First-principles data

K₂PtC₂(112̄0) surface (P3̄m1), 10.2 Å thick film by DFT-LDA → computed smallest valence-to-conduction band gap at the same k-point 0.610 eV
MgGeN₂(112̄0) surface (R3m), 9.6 Å thick film by HSE06@PBE → computed smallest valence-to-conduction band gap at the same k-point 1.932 eV [experiment: MgGeN2 (Pna21): band gap 4.28 eV (film, optical transmittance)]
InBAlAs3 (Imm2) by r²SCAN → computed smallest valence-to-conduction band gap at the same k-point 0.480 eV
Li₂LuCl₅(100) surface (I4/m), 4.0 Å thick film by DFT-LDA → computed smallest valence-to-conduction band gap at the same k-point 1.917 eV
ordered Sn₀.₅Ge₀.₅(101̄0) surface (P6₃mc), H-terminated 3.7 Å slab by GGA-PBEsol → computed smallest valence-to-conduction band gap at the same k-point 1.290 eV
Ga₂AlSbAs₂(112̄0) surface (P3m1), 8.2 Å thick film by r²SCAN → computed smallest valence-to-conduction band gap at the same k-point 1.550 eV
Sn₂PtS₃Se₃ (Cm), two-dimensional (2D) nanosheet, 1 monolayer by r²SCAN+rVV10 → computed smallest valence-to-conduction band gap at the same k-point 1.529 eV
CuPt-ordered GaP₀.₅As₀.₅(112̄0) surface, 5.9 Å thick film by HSEsol → computed smallest valence-to-conduction band gap at the same k-point 1.100 eV [experiment: GaP0.5As0.5 (alloy, F-43m): smallest direct gap 2.04 eV (polycrystal, 1e+17 carriers per cm³, 300 K, electroreflectance)]
Ga₂O₃(112̄0) surface (R3̄), 10.2 Å thick film by HSE06@PBE → computed smallest valence-to-conduction band gap at the same k-point 3.648 eV [experiment: bulk Ga2O3 (β, C2/m): smallest direct gap 4.9 eV (ARPES)]
Mg₅ZnO₆(100) surface (C2/m), 9.0 Å thick film by PW91 → computed smallest valence-to-conduction band gap at the same k-point 1.687 eV
BiSb3Se4Te2 (Pm) by r²SCAN+D3(BJ) → computed smallest valence-to-conduction band gap at the same k-point 0.676 eV
ZrCoBi (F-43m) by HSE03 → computed smallest valence-to-conduction band gap at the same k-point 2.227 eV
ScSbSe₂Te (R3m), two-dimensional (2D) nanosheet, 1 monolayer by DFT-LDA → computed smallest valence-to-conduction band gap at the same k-point 0.611 eV
Ge₂SiC(112̄0) surface (P3m1), 7.1 Å thick film by GGA-PBEsol (remark: doubtful: the gap is so narrow that the bands may be crossed or inverted) → computed smallest valence-to-conduction band gap at the same k-point 0.134 eV
ordered In₀.₅Ga₀.₅P(100) surface (Pmn2₁), 4.0 Å thick film by GGA-PBEsol → computed smallest valence-to-conduction band gap at the same k-point 1.796 eV [experiment: bulk In0.5Ga0.5P (alloy, F-43m): band gap 1.9 eV (298 K, direct, random alloy (disordered Ga/In))]
2H-SiC(112̄0) surface (P6₃mc), H-terminated 10.8 Å slab by GLLB-SC → computed smallest valence-to-conduction band gap at the same k-point 4.532 eV [experiment: bulk SiC (3C, F-43m): smallest direct gap 6.0 eV (298 K)]
In3Se2S (Cm) by PBE0@PBE → computed smallest valence-to-conduction band gap at the same k-point 1.830 eV
B1 ZnO(001) surface, 10.7 Å thick film by HSE06@PBE → computed smallest valence-to-conduction band gap at the same k-point 3.771 eV [experiment: bulk ZnO (P63mc): band gap 3.37 eV (300 K)]
ilmenite-type MgGeO3 (R-3), (0001) surface, 9.3 Å film by HSE06@PBE → computed smallest valence-to-conduction band gap at the same k-point 5.399 eV [experiment: bulk MgGeO3 (Pbca): optical gap 5.68 eV (polycrystal, 295 K, diffuse reflectance)]
antifluorite Li₂O(110) surface, 14.7 Å thick film by HSE06@PBE → computed smallest valence-to-conduction band gap at the same k-point 4.864 eV
orthorhombic ZnGeN2 (Pna21), (100) surface, 8.2 Å film by GGA-PBEsol → computed smallest valence-to-conduction band gap at the same k-point 1.240 eV [experiment: bulk ZnGeN2 (Pna21): band gap 3.2 eV (powder, diffuse reflectance at room temperature)]
B1 YN(001) surface, 4.9 Å thick film by GGA-PBEsol → computed smallest valence-to-conduction band gap at the same k-point 0.518 eV [experiment: bulk YN (Fm-3m): smallest direct gap 1.45 eV (powder, optical absorption edge)]
rock-salt BaTe (Fm-3m), (110) surface, 7.5 Å film by PBE+D3 → computed smallest valence-to-conduction band gap at the same k-point 0.638 eV
In2SeS (R3m), sheet, 1 layer by rVV10 → computed smallest valence-to-conduction band gap at the same k-point 1.728 eV